Simulation summary

## trigonal AlGa2N3 [P3m1]
GW (G0W0 from PBE) results
theoretical minimum vertical band gap: 3.821 eV
experimental value: AlGa2N3 (alloy, P63mc): band gap = 4.09 eV (film, photoluminescence peak)

## pyrargyrite (Ag3S3Sb), -1.6% biaxial strain parallel to (0001)
HSE06@PBE results
theoretical minimum vertical band gap: 1.725 eV

## trigonal Ge2Sc2Te5 [P-3m1], -2.4% biaxial strain parallel to (0001)
HSE06 results
theoretical minimum vertical band gap: 1.045 eV

## CuPt-ordered Ga2PAs [R3m], +1% uniaxial strain along [11-20]
WC results
theoretical minimum vertical band gap: 0.547 eV
experimental value: GaP0.5As0.5 (alloy, F-43m): smallest direct gap = 2.04 eV (polycrystal, 1e+17 carriers per cm³, 300 K, electroreflectance)